Simulation summary

We ran DFT (PBEsol) on a neutral Al-on-Sc antisite in CaScPt2Al (I-4m2) (25-atom cell, from the pure elements) and found that its formation energy is 0.10 eV.

When selenium at the antimony position (next to 1 Ga and 3 In) in ordered In₀.₂₅Ga₀.₇₅As₀.₆₂₅Sb₀.₃₇₅ (P3m1) (1 in 9) is calculated with PET-MAD-S 1.6 (machine-learned potential), the substitution energy is -1.08 eV.

When a neutral La-on-Zn antisite (site 3 of 3) in La2CuZn4Al3 (P-4m2) (30-atom cell, from the pure elements) is calculated with DFT (r2SCAN), the formation energy is 1.47 eV.

When Cd₄AlZn₇S₁₂ (Cm) (close pair) is calculated with BEEF-vdW, the calculated widest gap near the Fermi level is 1.322 eV and the calculated gap between filled and empty levels is 0.000 eV.

We ran DFT (PBEsol) on RaBi2O6 (C2/m) and found that its volume is 18.0 Å³/atom.

When Ga substituting for Ni in MnPdNiAu (I-4m2) (1 in 8) is calculated with PBEsol+DMFT, the largest lasting moment of a d shell in the paramagnet is 3.842 μB and the largest instantaneous moment of a d shell is 3.942 μB.

We ran hybrid DFT (HSE06) on Ba₂ZnSb₂ (Cmc2₁) and found that its volume is 36.6 Å³/atom. Measurements on Ba2ZnSb2 (Ibam) find a volume of 35.37 Å³/atom (200 K, diffraction).

We ran hybrid DFT (HSE06) on indium at the palladium position (next to 2 Pd, 6 Ru and 4 Ta) in Ta₂Ru₃Pd₃ (Pmmm) (1 in 12) and found that its density of states within about 0.4 eV of the Fermi level is 0.458 states/eV per atom.

We ran DFT (r2SCAN) on ScRe2 (P63/mmc) and found that its formation energy is -0.39 eV/atom.

When AlSnS2 (R-3m) is calculated with optB86b-vdW, the density of states within about 0.4 eV of the Fermi level is 0.218 states/eV per atom.

We ran r2SCAN+SOC on a neutral arsenic-site vacancy (site 2 of 2) in TaNb₅As₂P₄ (Cm) (36-atom cell) and found that its density of states within about 0.4 eV of the Fermi level is 0.334 states/eV per atom.

When ordered Ga₀.₂Al₀.₈P₀.₂As₀.₈(100) surface (Imm2) (8.0 Å film) is calculated with DFT (r2SCAN), the ionization potential is 5.65 eV.

We ran TM on a (10-10)-oriented surface of dihafnium nitride (Hf₂N) (P-3m1) (11.1 Å film) and found that its density of states within about 0.2 eV of the Fermi level is 0.936 states/eV per atom.

When TaMoRuCo₅ (Amm2) is calculated with SOGGA, the density of states within about 0.4 eV of the Fermi level is 0.971 states/eV per atom.

We ran DFT (PBEsol) on the neutral oxygen self-interstitial in SrMnTeO₆ (P312) (27-atom cell) and found that its net spin moment of the cell is 9 μB and its largest spin moment on one atom is 2.482 μB.

We ran TM on Cr₄Ga (I4/m) (remark: doubtful: it includes the strain energy of another functional's geometry) and found that its formation energy is -0.02 eV/atom.